First-principles data

Within RPA@r2SCAN, GaBi$_3$O (Pm$\bar{3}$m, No. 221) is found to have a formation energy of -0.02 eV atom⁻¹.

Cd$_2$CuMgSe$_4$ (I$\bar{4}$2m, No. 121) was studied in DFT (PBEsol), where its cell volume per atom equals 25.4 Å3/atom.

Ti3Zn2Ga (P4/mmm) was studied in DFT (PBEsol), where its formation energy equals -0.33 eV atom⁻¹.

Within DFT (r2SCAN), HgCu$_2$Zr (Fm$\bar{3}$m, No. 225) (keeping the ZrCu$_2$Zn lattice) is found to have a DOS within ~0.2 eV of E$_F$ of 0.297 states/eV per atom and a mean carrier speed at the Fermi energy of 6.016 10⁵ m/s.

GaAl$_8$ (I4/mmm, No. 139) was studied in DFT (PBEsol), where its formation energy equals 0.00 eV atom⁻¹.

Within rVV10, SnPt2Se6 (P-3m1) (at 8 GPa) is found to have a calculated VBM–CBM gap of 0.00 eV.

Within DFT (PBEsol), rhombohedral Al$_4$C$_3$ (uniaxial strain ε = -0.5% along [1$\bar{1}$00]) is found to have a total energy per atom referenced to zero strain of 0.277 meV atom⁻¹ and a uniaxial stress σ (positive in tension) of -1.417 GPa.

MoZr$_2$HfN$_4$ (P3m1, No. 156) was studied in PET-OMat-S (machine-learned potential), where its bulk elastic modulus equals 248 GPa.

In$_2$CdSiN$_4$ (I$\bar{4}$2m, No. 121) (10 GPa) was studied in MACE-MPA-0 (machine-learned potential), where its cell volume per atom equals 13.1 Å3/atom.

Within DFT (r2SCAN), Si$_2$CGe (P3m1, No. 156) is found to have a lattice parameter a of 3.452 Å, a length of lattice vector c of 5.898 Å, a mass per unit volume of 3.843 g/cm^3, an average nearest-neighbor distance of 2.039 Å, a minimum first-shell distance around C of 1.915 Å and a maximum first-shell bond length around carbon of 2.065 Å.

LuSbCl$_6$ (C2, No. 5) was studied in r2SCAN+D3(BJ), where its direction-averaged hole mass m$_h$ (harmonic mean) equals 2.443 mₑ.

Within DFT (r2SCAN), Al$_6$GaP$_3$As$_4$ (C2/m, No. 12) is found to have a lowest zone-center optical phonon frequency (negative if imaginary) of 71.24 cm-1.

Within DFT (r2SCAN), ZrMg$_2$O$_4$ (Pbam, No. 55) is found to have a static relative permittivity of 17.4.

Within DFT (r2SCAN), AlGa$_4$In$_2$P$_7$ (Imm2, No. 44) (uniaxial strain ε = +1% along [100]) (remark: without LO-TO splitting) is found to have a highest phonon wavenumber at q = 0 (without LO–TO splitting) of 448 cm-1.

WIn2SbO8 (Cmmm) was studied in PET-MAD-S 1.6 (machine-learned potential), where its lowest zone-center optical phonon frequency (negative if imaginary) equals 106.1 cm-1.

Within DFT (r2SCAN), ZnInGaS4 (I-4) is found to have a cell volume per atom of 22.4 Å3/atom.

GeSi$_5$ (P3m1, No. 156) (-0.75% equibiaxial strain in (0001)) was studied in Hartree-Fock, where its calculated lowest direct bandgap equals 7.930 eV.

Within DFT (PBEsol), Cu$_3$Rh (I4/mmm, No. 139) is found to have an electron-phonon resistivity at 300 K of 23.2 μΩ-cm.

Within r2SCAN+rVV10, Ag$_4$Mg$_2$Ca (I4/mmm, No. 139) is found to have a cell volume per atom of 20.0 Å3/atom.

Within DFT (PBEsol), Zn$_2$Hg$_4$S$_3$Se$_3$ (P3m1, No. 156) (remark: without LO-TO splitting) is found to have a highest phonon wavenumber at q = 0 (without LO–TO splitting) of 313 cm-1.

Hf2TiSe6 (R-3) (+1.5% biaxial strain in the (0001) plane) was studied in r2SCAN+D3(BJ), where its total energy per atom referenced to zero strain equals 4.897 meV atom⁻¹ and its mean in-plane stress (negative in compression) equals 2.106 GPa.

Within DFT (PBEsol), NbTaAl$_2$O$_8$ (Immm, No. 71) is found to have a m$_e$* of 0.86 mₑ.

Within hybrid DFT (HSE06), Mg2ScPd2 (C2/m) is found to have a calculated VBM–CBM gap of 0.00 eV.

Within DFT (PBEsol), MgK$_2$SiS$_4$ (I$\bar{4}$2m, No. 121) is found to have a C33 of 96.82 GPa, a C44 of 11.45 GPa, a Γ-point frequency of the computational cell's topmost phonon branch of 503.7 cm-1, a Poisson's ratio (Voigt–Reuss–Hill average) of 0.270, an isotropic aggregate V$_P$ of 4.599 km s⁻¹ and a speed of sound (shear waves, polycrystal) of 2.581 km s⁻¹.

Within PET-OMAD-S (machine-learned potential), L12 Ru$_3$Nb is found to have a cell volume per atom of 14.3 Å3/atom.

Within DFT (r2SCAN), SnAl$_2$Se (I$\bar{4}$2d, No. 122) (+2% equibiaxial strain in (110)) (remark: doubtful) is found to have an ε$_∞$ (isotropic average) of 11.32 and a directionally averaged long-wavelength refractive index of 3.364.

Within MS0, SrPt$_2$GeAl (I$\bar{4}$m2, No. 119) is found to have a DOS within ~0.2 eV of E$_F$ of 0.443 states/eV per atom.

Within HISS, Ru$_2$WTi (Cmcm, No. 63) is found to have a calculated VBM–CBM gap of 0.00 eV.

ZnLiRbSe$_2$ (I$\bar{4}$m2, No. 119) was studied in PET-OMAD-S+D3(BJ) (machine-learned potential), where its lowest zone-center optical phonon frequency (negative if imaginary) equals 79.62 cm-1, its lattice thermal conductivity at room temperature, averaged over x, y and z equals 3.081 W/(m K), its κ$_L$ (⊥ c, 300 K) equals 3.747 W/(m K), its κ$_L$,c(300 K) equals 1.749 W/(m K) and its directionally averaged lattice thermal conductivity at room temperature without isotope scattering equals 3.162 W/(m K).

CaSr$_2$BaSe$_4$ (Cmmm, No. 65) (-0.75% equibiaxial strain in (010)) was studied in DFT (PBEsol), where its total energy per atom referenced to zero strain equals 1.241 meV atom⁻¹ and its mean in-plane stress (negative in compression) equals -0.907 GPa.

V$_4$CN$_3$ (Cmm2, No. 35) (keeping the Ta$_4$CN$_3$ lattice) was studied in DFT (PBEsol), where its electron-phonon resistivity at 300 K equals 88.8 μΩ-cm.

Experiment gives unstrained InAgSe2 (I-42d) a highest zone-centre phonon of 219 cm⁻¹ (single crystal, polarised far-infrared reflectivity at room temperature). Within DFT (r2SCAN), chalcopyrite InAgSe$_2$ (I$\bar{4}$2d, No. 122) (+1% equibiaxial strain in (110)) (remark: without LO-TO splitting) is found to have a highest phonon wavenumber at q = 0 (without LO–TO splitting) of 204 cm-1.